Sb (space group Pm-3m), at 0.5 GPa by PBE → V/N 30 Å^3/atom; vs experiment: Sb (Pm-3m) at ambient pressure: volume 31.55 Å³/atom (diffraction)
ordered SrHf$_{0.5}$Ti$_{0.5}$O$_3$ (space group Amm2, #38), +0.75% (001) biaxial strain by LDA → V/N 13 Å^3/atom
cubic perovskite RuBaO$_3$, at p = 8 GPa by PBEsol → V/N 12 Å^3/atom; vs experiment: RuBaO3 (R-3m) at ambient pressure: volume 13.78 Å³/atom (diffraction)
Li7TaS6 (space group R3) by LDA → V/N 16 Å^3/atom
NbMo5 (space group Cmmm) by PET-MAD-S 1.6 (machine-learned potential) → V/N 16 Å^3/atom
In$_2$NiS$_4$ thiospinel by MACE-MPA-0 (machine-learned potential) (remark: not the ground state) → V/N 21 Å^3/atom
delafossite InCuO$_2$ by r2SCAN → V/N 14 Å^3/atom; vs experiment: volume 13.60 Å³/atom (diffraction)
ZnPbTe$_2$ (space group R$\bar{3}$m, #166) by MACE-MPA-0 (machine-learned potential) → V/N 29 Å^3/atom
beta-Si$_3$N$_4$, at p = 6 GPa by CHGNet 0.3.0 (machine-learned potential) → V/N 10 Å^3/atom; vs experiment: Si3N4 (P63/m) at ambient pressure: volume 10.39 Å³/atom (150 K, diffraction)
Fe$_4$Zr$_3$Sc$_8$ (space group Fm$\bar{3}$m, #225) by PBE → V/N 19 Å^3/atom
NiTiGe$_2$Si$_2$ (space group C2, #5) by PBEsol → V/N 14 Å^3/atom
tetragonal TiPbO$_3$ (space group P4mm, #99) by r2SCAN → V/N 13 Å^3/atom; vs experiment: volume 12.67 Å³/atom (158 K, diffraction)